First-principles data

Within r2SCAN, a Va_Mo⁰ center (site 1 of 2) in Mo₂VSnS₈ (P3m1) (36-atom simulation cell, with respect to the elemental phases) (remark: doubtful: it includes the strain energy of another functional's geometry) is found to have a formation energy E_f of 5.94 eV.
The (112̄0) face of Hf₂TiSiC₄ (P3m1) (5.1 Å thick) was studied in optB88-vdW, where its theoretical E_gap equals 0.42 eV.
Within HSE06, a Va_Cl⁰ center in Cs₂SnCl₂I₂ (I4/mmm) (supercell size: 35 atoms) is found to have a theoretical widest band gap in the vicinity of the Fermi level of 0.923 eV, a theoretical energy of the lowest unoccupied state relative to the highest occupied state of 0.923 eV, a total spin magnetic moment of the cell of 1 μ_B and a largest local magnetic moment (spin contribution) of 0.183 μ_B. In the lab, undoped Cs2SnCl2I2 (I4/mmm) shows an optical gap of 2.62 eV.
A Hf_Pd center in B2 PdAl (doped with 6.25% hafnium) was studied in r2SCAN, where its D(E) averaged from about 0.4 eV below to about 0.4 eV above EF equals 0.404 states/eV per atom.
Within PBEsol, VGe (P2₁3) is found to have a cell volume per atom of 14.0 Å³/atom.
The (001) face of CaMg₄Ag₂ (P4₂/mnm) (4.5 Å thick) was studied in r2SCAN (remark: doubtful), where its D(E) averaged from about 0.2 eV below to about 0.2 eV above EF equals 0.470 states/eV per atom.
Ga₃AlPSb₃ (P3m1) was studied in SevenNet-l3i5 (machine-learned potential), where its GH equals 21.82 GPa, its aggregate Young's modulus Y (VRH) equals 56.56 GPa, its elastic stiffness constant C11 equals 76.33 GPa, its elastic stiffness constant C12 equals 33.20 GPa, its elastic stiffness constant C13 equals 27.74 GPa and its elastic stiffness constant C33 equals 86.43 GPa.
Within PBEsol, the (110) face of Mg₅ZnGa₄ (P4/mmm) (9.3 Å thick) is found to have a theoretical E_gap of 0.00 eV.
The (110) face of Sr₂MgZn (P4/mmm) (13.7 Å thick) was studied in rMS-RPBEl (remark: doubtful: it includes the strain energy of another functional's geometry), where its γ_surf equals 0.47 J/m².
Within HSE06, a Cd_Hg center (next to 4 Te) in Hg₂SeTe (R3m) (substituted fraction x = 1/16) is found to have a theoretical energy of the lowest unoccupied state relative to the highest occupied state of 0.000 eV.
Within r²SCAN+rVV10, the (101̄0) face of Mn₆Ge₂P (P6̄2m) (5.5 Å thick) is found to have a work function of 4.37 eV.
Within RS-DDH, a Va_F⁰ center (site 1 of 3) in KTeOF₃ (P2₁) (supercell size: 24 atoms) is found to have a theoretical energy of the lowest unoccupied state relative to the highest occupied state of 4.372 eV, a total spin magnetic moment of the cell of 1 μ_B and a largest local magnetic moment (spin contribution) of 0.118 μ_B.
Within DD-r²SCANH, AsOF (P2₁/c) is found to have a theoretical widest band gap in the vicinity of the Fermi level of 7.268 eV and a theoretical energy of the lowest unoccupied state relative to the highest occupied state of 7.268 eV.
A Zn_Sb⁰ center in Rh₄Zn₃Sb (I4/mmm) (32-atom simulation cell, with respect to the elemental phases) was studied in PET-MAD-S 1.6 (machine-learned potential), where its formation energy E_f equals -0.05 eV.
A Va_Te⁰ center (site 2 of 2) in Cd₇HgS₆Te₂ (P3m1) (supercell size: 48 atoms) was studied in r2SCAN, where its average nearest-neighbor outward relaxation at the defect site equals -0.409 angstrom and its largest atomic shift in the host crystal equals 0.724 angstrom.
A Ta_Mo center (site 2 of 2) in TiMoC (R3m) (substituted fraction x = 1/8) was studied in r2SCAN, where its substitutional energy equals -0.40 eV.